Computed values

## TiV4CuBi2 (space group I4/mcm)
DFT-PBE results
lattice constant a: 10.49 angstrom
c-axis lattice parameter: 4.951 angstrom

## hexagonal HfB2
DFT-PBE results
V/N: 9.9 Å3/atom
observed: volume 9.90 Å³/atom (diffraction)

## IrPt2NiSi4 (space group Pm)
DFT-PBE results
average DOS within approximately ±0.2 eV of the Fermi level: 0.246 states/eV per atom

## Al3GaBi4 (space group P-43m), -0.5% biaxial strain in the (001) plane
PET-MAD-S 1.6 (machine-learned potential) results
E_strained − E_unstrained: 0.383 meV atom⁻¹
average in-plane stress (tensile positive): -0.348 GPa